Computed values

As measured, ZrRh3 (Pm-3m) has a volume of 15.14 Å³/atom (diffraction). mBEEF gives ZrRh3 [R-3m, #166] a volume of 15.0 Å³/atom.